First-principles data

With SOGGA, we obtain for the (110) surface of W4Mo5 in I4/mmm (20.0 Å film) (remark: doubtful) a density of states within about 0.2 eV of the Fermi level of 0.620 states/eV per atom.
Calculations on the (11-20) surface of BaYPd2Ga2 in P-3m1 (9.0 Å film) with HSE06 yield a density of states within about 0.2 eV of the Fermi level of 0.622 states/eV per atom.
With rMS-RPBEl, we obtain for the CHf$_2$N$_2$Nb(110) surface in #107 (slab thickness = 6.7 Å) a density of states within about 0.2 eV of the Fermi level of 0.277 states/eV per atom.
With rVV10, we obtain for the HfMgSc$_2$(10$\bar{1}$0) surface in #166 (slab thickness = 5.5 Å) a density of states within about 0.2 eV of the Fermi level of 1.578 states/eV per atom.
Calculations on Y2N in R-3m with OFR2 yield a density of states within about 0.2 eV of the Fermi level of 0.707 states/eV per atom and a mean Fermi velocity of 3.234 10⁵ m/s.
With HSE06, we obtain for the (001) surface of Ti2As in Pnma (4.1 Å film) a density of states within about 0.2 eV of the Fermi level of 0.729 states/eV per atom.
Calculations on Ag$_2$Ga$_2$Zn$_3$ in #12 with LDA yield a density of states within about 0.2 eV of the Fermi level of 0.290 states/eV per atom.
With r2SCAN+rVV10, we obtain for ordered Ga$_{0.25}$Al$_{0.75}$P$_{0.25}$Sb$_{0.75}$ in #160 a density of states within about 0.2 eV of the Fermi level of 0.029 states/eV per atom.
Calculations on the Al$_2$Co$_3$Ti(010) surface in #65 (slab thickness = 18.3 Å) with GGA-PBEsol yield a density of states within about 0.2 eV of the Fermi level of 0.629 states/eV per atom, a spin polarisation near the Fermi level of 10.78 % and a largest spin moment on one atom of 0.224 μB.
With r2SCAN+SOC, we obtain for HfIn$_4$Pd$_5$ in #123 a density of states within about 0.2 eV of the Fermi level of 0.332 states/eV per atom.
Calculations on the NbNiPZr(010) surface in #11 (slab thickness = 5.3 Å) with r²SCAN yield a density of states within about 0.2 eV of the Fermi level of 0.908 states/eV per atom.
With optB88-vdW, we obtain for the (100) surface of LaTiIr2Ga in I-4m2 (8.1 Å film) a density of states within about 0.2 eV of the Fermi level of 0.957 states/eV per atom.
With GGA-PBEsol, we obtain for GaNbZn in #129 a density of states within about 0.2 eV of the Fermi level of 0.230 states/eV per atom, a shear modulus (Hill average) of 75.55 GPa, a Young's modulus (Hill average) of 194.1 GPa, an elastic constant C11 of 228.3 GPa, an elastic constant C12 of 147.1 GPa and an elastic constant C13 of 79.93 GPa.
With HSEsol, we obtain for the In$_5$Sr(10$\bar{1}$0) surface in #191 (slab thickness = 13.4 Å) a density of states within about 0.2 eV of the Fermi level of 0.568 states/eV per atom.
With r2SCAN+SOC, we obtain for CGe$_6$Si in #160 a density of states within about 0.2 eV of the Fermi level of 0.058 states/eV per atom.
Calculations on the InLa$_2$Pt$_2$(100) surface in #127 (slab thickness = 7.8 Å) with r²SCAN (remark: doubtful) yield a density of states within about 0.2 eV of the Fermi level of 0.674 states/eV per atom.
In experiments on AsU (Fm-3m), the ordered moment is 1.93 μB (rock-salt, for U, antiferromagnetic phase between 66 and 128 K, neutron diffraction). With GGA-PBEsol, we obtain for rock-salt AsU a density of states within about 0.2 eV of the Fermi level of 2.972 states/eV per atom, a mean Fermi velocity of 1.223 10⁵ m/s, a spin polarisation near the Fermi level of 71.11 % and a largest spin moment on one atom of 1.843 μB.
With LDA, we obtain for the AlS$_2$Sn(100) surface in #140 (slab thickness = 3.9 Å) (remark: doubtful) a density of states within about 0.2 eV of the Fermi level of 0.432 states/eV per atom.
With r2SCAN+SOC, we obtain for the AsSc$_2$(101) surface in #129 (slab thickness = 13.9 Å) a density of states within about 0.2 eV of the Fermi level of 1.033 states/eV per atom.
With HSE06, we obtain for the Rh$_2$Y$_2$Zn(010) surface in #15 (slab thickness = 5.3 Å) a density of states within about 0.2 eV of the Fermi level of 0.517 states/eV per atom.
With r²SCAN, we obtain for the Al$_3$Cu$_3$Ni(11$\bar{2}$0) surface in #160 (slab thickness = 4.0 Å) a density of states within about 0.2 eV of the Fermi level of 0.590 states/eV per atom.
With GGA-PBEsol, we obtain for Co$_4$NiPd in #187 a density of states within about 0.2 eV of the Fermi level of 0.796 states/eV per atom, a spin polarisation near the Fermi level of -59.04 %, a shear modulus (Hill average) of 108.6 GPa, a Young's modulus (Hill average) of 281.5 GPa, an elastic constant C11 of 397.6 GPa and an elastic constant C12 of 162.8 GPa.
Calculations on the PdV(100) surface in #62 (slab thickness = 13.8 Å) with GGA-PBEsol (remark: doubtful) yield a density of states within about 0.2 eV of the Fermi level of 1.088 states/eV per atom, a spin polarisation near the Fermi level of 5.72 % and a largest spin moment on one atom of 1.422 μB.
Calculations on a (010)-oriented film of AsAuTe (thickness: approx. 8 Å, indexing: ordered cell, substitution: Sb for outermost As) with r²SCAN yield a density of states within about 0.2 eV of the Fermi level of 0.355 states/eV per atom.
With HSE12s, we obtain for Ti6CSb2 in Fm-3m a density of states within about 0.2 eV of the Fermi level of 0.776 states/eV per atom.
With HSE06, we obtain for the ordered W$_{0.8}$Mo$_{0.2}$Si$_2$(100) surface in #12 (slab thickness = 8.3 Å) a density of states within about 0.2 eV of the Fermi level of 0.232 states/eV per atom.
Calculations on the AuBa$_2$Si(11$\bar{2}$0) surface in #160 (slab thickness = 8.9 Å) with r²SCAN yield a density of states within about 0.2 eV of the Fermi level of 0.593 states/eV per atom.
In experiments on YbMn2Ge2 (I4/mmm), the ordered moment is 3.03 μB (for Mn, at 10 K, by neutron diffraction, on a powder). With HSE06, we obtain for YbMn2Ge2 in I4/mmm a density of states within about 0.2 eV of the Fermi level of 0.322 states/eV per atom, a spin polarisation near the Fermi level of 25.02 % and a largest spin moment on one atom of 3.679 μB.
With HSEsol, we obtain for the (100) surface of YZnSn2 in P4/nmm (8.6 Å film) a density of states within about 0.2 eV of the Fermi level of 0.330 states/eV per atom.
With r2SCAN+D3(BJ), we obtain for Rh$_5$Ti in #65 a density of states within about 0.2 eV of the Fermi level of 1.005 states/eV per atom.
With GGA-PBEsol, we obtain for the BrCl$_5$Cs$_2$Os(100) surface in #107 (slab thickness = 7.3 Å) a density of states within about 0.2 eV of the Fermi level of 0.764 states/eV per atom, a spin polarisation near the Fermi level of -99.99 % and a largest spin moment on one atom of 1.210 μB.
With mBEEF, we obtain for Ga$_3$RhSr in #107 a density of states within about 0.2 eV of the Fermi level of 0.510 states/eV per atom.